DFT results

Within r2SCAN, a (010)-oriented surface of BiSeI (bismuth selenide iodide) (Pnma, no. 62) (6.3 Å slab) is found to have a surface formation energy of 0.37 J/m². Within PBEsol, the (110) surface of Ru2GeSn (P4/mmm) (6.5 Å film) is found to have a surface formation energy of 1.39 J/m². CaO₄Cl₂ (Ccce, no. 68) was studied in r2SCAN+D3(BJ), where its volume equals 14.2 Å³/atom. Measurements on it find a volume of 14.84 Å³/atom (293 K, diffraction). A (101̄1)-oriented slab of Y₄Rh₂Au (thickness ≈ 12 Å, indices referred to the ordered cell, La substituted for the outermost Y) was studied in PBEsol, where its work function Φ equals 2.60 eV. Within r2SCAN, a (100) film of TiTaSi (about 11 Å thick (on the ordered crystal's own axes), with Nb for the outermost Ti) is found to have an electronic density of states near the Fermi level (within about 0.2 eV) of 0.712 states/eV per atom. A neutral Sb vacancy defect (Vac_Sb) (site 2 of 3) in Ga₃AsSb₂ (Pmm2, no. 25) (cell size N_atoms = 24) was studied in LDA (remark: doubtful), where its total magnetic moment per cell equals 0.001 Bohr magnetons and its largest on-site spin moment equals 0.000 Bohr magnetons. Within r2SCAN, a Pb-on-In substitution (Pb_In) in Cu₁₇In₂ (R3̄m, no. 166) (1 out of 4) is found to have a substitutional energy of 0.57 eV. TiTaFeCo (F4̄3m, no. 216) was studied in optB88-vdW, where its electronic density of states near the Fermi level (within about 0.4 eV) equals 0.974 states/eV per atom, its spin polarisation in the vicinity of the Fermi level equals 29.12 % and its largest on-site spin moment equals 1.043 Bohr magnetons.